When BaBi6O4(PO4)4 [#2] is calculated with HSE06, the calculated band gap is 4.88 eV. When BaHgSe2 [#62] is calculated with HSE06, the calculated band gap is 2.60 eV. Experiment gives BaHgSe2 (Pmc21) a band gap of 1.56 eV (optical diffuse reflectance spectroscopy). We ran r²SCAN on Nb3ReAu2 [#10] and found that its calculated band gap is 0.00 eV. We ran evGW0 on In3GaN4 [#121] and found that its calculated band gap is 0.74 eV. We ran HSE06 on monoclinic NiP2 [C2/c] and found that its calculated band gap is 1.22 eV. In the lab, it shows a band gap of 0.5 eV (monoclinic, polycrystal, thermal gap, extrapolated to 0 K, resistivity versus temperature). When CoMnO2 [#166] is calculated with r²SCAN, the calculated band gap is 1.18 eV. When Li2BaAl2O2N2 [#83] is calculated with DD-r2SCANH with spin-orbit coupling, the calculated band gap is 2.99 eV. When Na2LiBa4AgTe4F4 [#115] is calculated with r2SCAN+rVV10, the calculated band gap is 1.87 eV. When BiReO5 [P-1] is calculated with r2SCAN+rVV10, the calculated band gap is 2.63 eV. We ran HSE06 on BeCN2 [P-1] and found that its calculated band gap is 3.79 eV. When Ti4Sn14IrTaO40 [P-1] is calculated with r2SCANh, the calculated band gap is 1.90 eV. When La2PtSb2 [I-42d] is calculated with r2SCAN+rVV10, the calculated band gap is 0.00 eV. We ran HSE06 on NaAgGeSeS2 [Cc] and found that its calculated band gap is 2.29 eV. When Li3SbO4 [P2/c] is calculated with DD-r2SCANH with spin-orbit coupling, the calculated band gap is 6.81 eV. We ran r²SCAN on Ba6Mg19Al4 [F-43m] and found that its calculated band gap is 0.00 eV. When GeSe (germanium monoselenide) [#160] is calculated with HSE06+D3, the calculated band gap is 0.57 eV. As measured, GeSe (Pnma) has a band gap of 1.2 eV (optical).